Simulation summary

AuAg2CuIn12 in Pmm2, (100) biaxial strain, ε = -1.6%
functional: DFT-r2SCAN
atomic volume: 24.1 Å^3/atom

LiNbO3-type ZnGeO3 in R3c, (10-10) biaxial strain, ε = -2%
functional: DFT-PBE
atomic volume: 9.7 Å^3/atom

Sr2SnS4 in Ama2, -1% axial strain in the [100] direction
functional: PET-OMAD-S (machine-learned potential)
atomic volume: 26.1 Å^3/atom
observed: unstrained Sr2SnS4 (Ama2): volume = 26.61 Å³/atom (diffraction)

In5AlP6 in Pm, (001) biaxial strain, ε = +1%
functional: SevenNet-0 (machine-learned potential)
atomic volume: 25.7 Å^3/atom

ZnTiO3 in R-3c
functional: SevenNet-0 (machine-learned potential)
atomic volume: 10.6 Å^3/atom

LaFePtGe2 in I-4m2, (001) biaxial strain, ε = +3%
functional: MACE-MPA-0 (machine-learned potential)
atomic volume: 19.3 Å^3/atom

In4NPAs2 in Cm, (001) biaxial strain, ε = +1%
functional: DFT-PBE
atomic volume: 25.1 Å^3/atom

TeBr2 in P42/mnm
functional: DFT (LDA)
atomic volume: 37.1 Å^3/atom

SrSiSb2 in P3m1
functional: MACE-MPA-0 (machine-learned potential)
remark: doubtful: it relaxed to a cell whose proportions differ from the given one's by over 8%
atomic volume: 37.5 Å^3/atom

YTlS2 in P63/mmc
functional: DFT (LDA)
atomic volume: 24.2 Å^3/atom

Sc2AlN3 in Immm, (001) biaxial strain, ε = +0.5%
functional: DFT-r2SCAN
atomic volume: 10.5 Å^3/atom

stannite Cu2CdSnSe4 in I-42m, +1% axial strain in the [110] direction
functional: DFT-PBEsol
atomic volume: 24.1 Å^3/atom
observed: unstrained Cu2CdSnSe4 (I-42m): volume = 24.26 Å³/atom (diffraction)

HfNb2CN2 in P3m1
functional: PET-OMAD-S (machine-learned potential)
atomic volume: 11.0 Å^3/atom

Ge2Sb2Se5 in Cm
functional: DFT (LDA)
atomic volume: 24.6 Å^3/atom

InGaO3 in R-3c
functional: MACE-MPA-0+D3(BJ) (machine-learned potential)
atomic volume: 11.0 Å^3/atom
observed: InGaO3 (P63/mmc): volume = 11.42 Å³/atom (diffraction)

Zr3GeO8 in Cmmm
functional: MACE-MPA-0+D3(BJ) (machine-learned potential)
atomic volume: 12.2 Å^3/atom
observed: Zr3GeO8 (I-42m): volume = 10.91 Å³/atom (diffraction)

ScInN2 in P3m1, (0001) biaxial strain, ε = +1.5%
functional: PET-OMat-S+D3(BJ) (machine-learned potential)
atomic volume: 15.1 Å^3/atom

Ga4Te3Se in P3m1, +2% uniaxial strain along [0001]
functional: r2SCAN+D3(BJ)
atomic volume: 29.4 Å^3/atom

GeSi3O8 in C2, (001) biaxial strain, ε = -1%
functional: MACE-MPA-0 (machine-learned potential)
atomic volume: 15.4 Å^3/atom

FeCuGaAl in P4mm, at 8 GPa
functional: DFT-PBE
atomic volume: 12.1 Å^3/atom

Ga2AlN3 in P3m1
functional: PET-MAD-S 1.6+D3(BJ) (machine-learned potential)
atomic volume: 11.0 Å^3/atom

TiN, (001) biaxial strain, ε = +0.75%
functional: MEAM (force field)
atomic volume: 9.7 Å^3/atom
observed: unstrained TiN (Fm-3m): volume = 9.51 Å³/atom (diffraction)

PtNiAl2 in P21
functional: DFT-PBE
atomic volume: 13.7 Å^3/atom

Pd2SeTe in P-6m2
functional: PET-OMAD-S (machine-learned potential)
atomic volume: 19.5 Å^3/atom